Computed values

With HSE06 hybrid DFT, we obtain for ordered Si0.5Ge0.5 [Imm2, no. 44] (at 1.5 GPa) a calculated smallest direct gap of 0.853 eV.
In the lab, InS (Pnnm) shows a smallest direct gap of 2.58 eV (orthorhombic, single crystal, 10 K, optical absorption). With HSE06 hybrid DFT, we obtain for indium(II) sulfide [Pnnm, no. 58] a calculated smallest direct gap of 2.563 eV.
In the lab, unstrained Bi2Te2S (R-3m) shows a band gap of 0.22 eV (polycrystal, from the Seebeck coefficient against temperature). Calculations on tetradymite Bi2Te2S (+2.25% shear strain between [1-100] and [0001]) with DFT-LDA (remark: doubtful: the gap is so narrow that the bands may be crossed or inverted) yield a calculated smallest direct gap of 0.042 eV.
With r2SCAN meta-GGA, we obtain for YCuOTe [P4/nmm, no. 129] a calculated smallest direct gap of 2.238 eV.
With r2SCAN meta-GGA, we obtain for ordered Hg0.375Cd0.625S0.625Se0.375 [P3m1, no. 156] a calculated smallest direct gap of 0.254 eV.
Experimentally, CuGaO2 (Pna21) has a band gap of 1.47 eV (powder, diffuse reflectance absorption edge). Calculations on delafossite copper(I) gallium oxide [R-3m, no. 166] with HISS yield a calculated smallest direct gap of 4.669 eV.
Calculations on LaTeF [P4/nmm, no. 129] with r2SCAN meta-GGA yield a calculated smallest direct gap of 1.072 eV.
With r2SCAN meta-GGA, we obtain for NaBiZr2O6 [Imm2, no. 44] a calculated smallest direct gap of 3.811 eV.